Computed values

C16H10O4S10 in #2 was studied in TPSSh, where its calculated smallest direct gap equals 1.389 eV. Ag2Cu2Zn in #166 was studied in PET-OMat-S (machine-learned potential), where its volume equals 14.9 Å³/atom. MgCd2Te3 in #44 was studied in r2SCAN meta-GGA, where its formation energy equals -0.73 eV/atom. nickel orthosilicate in #227 (20 GPa) was studied in r2SCAN meta-GGA, where its hole mass (harmonic mean over directions) equals 1.349 m_e and its largest spin moment on one atom equals 1.647 μB. Experimentally, Ni2SiO4 (Pnma) has an ordered moment of 2.08 μB (for Ni, the larger of two sites' moments, at 2 K, by neutron diffraction, on a powder).